Calculated properties

With r2SCAN+rVV10, we obtain for the etch step (*Ge)2(*SiH)GeH + O(g) → (*Ge)2(*SiH)Ge• + OH(g) (O• taking H) on H-terminated Si0.5Ge0.5(100)-(2×1) with one H per dimer atom (simulation cell of 1.22 nm²) (remark: this method missed its lab check on barriers; a spin crossing wasn't calculated; a structure isn't fully relaxed; no saddle was found; one random arrangement of the alloy; other bonds change too; semilocal DFT tends to lower or remove radicals' barriers) an overall barrier (largest rise from any state to a later one, desorption included) of 2.32 eV. With rev-vdW-DF2, we obtain for Nb (Im-3m) (remark: has imaginary modes) a volume of 18 Å³ per atom. In the lab, it shows a volume of 18.56 Å³/atom (diffraction).